Benchmark for xenotime-type GdAsO4

### Highest zone-center phonon (calculated without LO-TO splitting)
| source | value | notes |
|---|---|---|
| HSE06 hybrid DFT | 893.8 cm⁻¹ | calculated |
| r2SCAN meta-GGA | 876.6 cm⁻¹ | calculated |
| SevenNet-l3i5 (machine-learned potential) | 829.4 cm⁻¹ | calculated |
| DFT (PBEsol) | 847.4 cm⁻¹ | calculated |
| PET-OMat-S (machine-learned potential) | 827 cm⁻¹ | calculated |
| PBE0 | 895 cm⁻¹ | calculated |
| experiment | 887 cm⁻¹ | polarised Raman |

### Lattice constant a
| source | value | notes |
|---|---|---|
| PBE+U | 7.251 Å | calculated |
| DFT (PBEsol) | 7.138 Å | calculated |
| experiment | 7.133 Å | zircon |

### Lattice constant c
| source | value | notes |
|---|---|---|
| PBE+U | 6.431 Å | calculated |
| DFT (PBEsol) | 6.338 Å | calculated |
| experiment | 6.34 Å | diffraction |
| experiment | 6.353 Å | zircon |
| experiment | 6.358 Å | zircon |